Simulation summary

Q: What does RPBE give for cubic antiperovskite InMn3C?
A: The density of states within about 0.2 eV of the Fermi energy is 1.051 states/eV per atom, the spin polarization ratio near the Fermi energy is -51.61 % and the maximum spin magnetic moment on a single atom is 2.005 μB.

As measured, RuAl (Pm-3m) has a bulk modulus of 208 GPa.
Q: What does AM05 give for B2 RuAl in Pm-3m?
A: The compression modulus is 223 GPa.

Task: estimate the PBE result for GeSi3 in R3m.
Answer: lowest zone-centre optic mode frequency (negative when imaginary) 94.96 cm^-1

In the lab, MoSSe (P3m1) shows a highest zone-centre phonon of 442 cm⁻¹ (film, 1 layer, 10 K, Raman).
Q: What does vdW-DF2 give for 3R-MoSSe in R3m (+3% uniaxial strain along [11-20]) (remark: without LO-TO splitting)?
A: The highest optical phonon frequency at Γ is 386 cm^-1.

Task: estimate the PET-OMat-S (machine-learned potential) result for GeSiCSn in P3m1.
Answer: E_form 0.46 eV per atom

Q: What does PBE+D3(BJ) give for rhombohedral LiInH2F2 in #160?
A: The E_form is -1.22 eV per atom.

Task: estimate the r2SCAN result for Ca2NiWO6 in I4/m.
Answer: theoretical density 6.035 g/cm³, ⟨dNN⟩ 2.029 Å, unit-cell parameter a 5.419 Å, unit-cell parameter c 7.847 Å and Ca-site bond length averaged over the 12 nearest neighbours 2.747 Å

As measured, unstrained BN (P-6m2) has an optical gap of 6.04 eV (deep-UV cryogenic micro-photoluminescence of the exciton).
Task: estimate the PBE0@PBE result for hexagonal boron nitride in #187 (+1.6% (0001) biaxial strain).
Answer: calculated band gap 6.27 eV

Q: What does rSCAN give for monoclinic SnSi2Ge3 in #9 (remark: doubtful: it includes the strain energy of another functional's geometry)?
A: The E_form is 0.05 eV per atom.

As measured, InAu (phase not stated) at ambient pressure has a band gap of 0 eV (a metal, no gap).
Task: estimate the PW91 result for orthorhombic InAu in #65 (at a pressure of 1.5 GPa).
Answer: calculated band gap 0.00 eV

Q: What does PET-OMat-S (machine-learned potential) give for a two-dimensional (2D) nanosheet of aluminum nitride (in-plane εxx = εyy = -0.8%)?
A: The lowest zone-centre optic mode frequency (negative when imaginary) is 369.4 cm^-1.

Experimentally, unstrained Cu2Sb (P4/nmm) has a = 4.001, c = 6.103 Å (295 K, powder XRD) and a density of 8.339 g/cm³.
Task: estimate the PBE result for Cu2Sb in P4/nmm (-1.5% biaxial strain in the (001) plane).
Answer: unit-cell parameter a 3.972 Å, unit-cell parameter c 6.225 Å, theoretical density 8.415 g/cm³, ⟨dNN⟩ 2.617 Å, d_min(Sb–first shell) 2.681 Å and longest Sb–X distance (X = first-shell neighbor) 2.818 Å

Task: estimate the MACE-MPA-0 (machine-learned potential) result for orthorhombic NiPt5Ge3Si in #38 ([010]–[100] shear strain: +0.75%).
Answer: strain energy per atom 0.127 meV per atom and shear stress component 0.348 GPa

Task: estimate the AM05 result for monoclinic SnGe2Si in #8.
Answer: calculated band gap 0.00 eV

Q: What does PBEsol give for monoclinic SnSi2O6 in #5?
A: The calculated lowest direct band-gap energy E_dir is 3.529 eV.

Q: What does HSE06 give for Sb2CoNiO6 in P4mm?
A: The net magnetization is 0.14 Bohr magnetons per atom.

Task: estimate the SevenNet-l3i5 (machine-learned potential) result for Li4SnH4 in I4/m (remark: doubtful: it relaxed to a cell whose proportions differ from the given one's by over 8%).
Answer: cell volume per atom 11.0 Å^3/atom

Task: estimate the r2SCAN+rVV10 result for monoclinic SbNiS3 in #12 (at a pressure of 1.5 GPa).
Answer: density of states within about 0.2 eV of the Fermi energy 0.411 states/eV per atom

Q: What does MACE-MPA-0 (machine-learned potential) give for orthorhombic AlGaSb2 in #26 ([100]–[010] shear strain: +3.6%)?
A: The lowest zone-centre optic mode frequency (negative when imaginary) is 44.31 cm^-1.

Q: What does MACE-MPA-0 (machine-learned potential) give for tetragonal copper(II) oxide in #131 (-2.25% (001) biaxial strain)?
A: The strain energy per atom is 6.223 meV per atom and the avg. in-plane stress (+ = tension) is -4.037 GPa.

Task: estimate the PBEsol result for TaSbSe5 in Pm (remark: doubtful: it relaxed to a cell whose proportions differ from the given one's by over 8%).
Answer: lowest zone-centre optic mode frequency (negative when imaginary) -40.17 cm^-1

Q: What does PET-OMat-S (machine-learned potential) give for TiCoAl2 in P4/mmm?
A: The cell volume per atom is 14.1 Å^3/atom.

Task: estimate the PBE result for tetragonal Al2CuAgS4 in #82.
Answer: theoretical density 3.644 g/cm³, ⟨dNN⟩ 2.319 Å, unit-cell parameter a 5.518 Å and Al-site bond length averaged over the 4 nearest neighbours 2.282 Å

Task: estimate the WC result for In3GaP2As2 in Cm (+1.6% biaxial strain in the (010) plane, other dimensions held).
Answer: calculated band gap 0.00 eV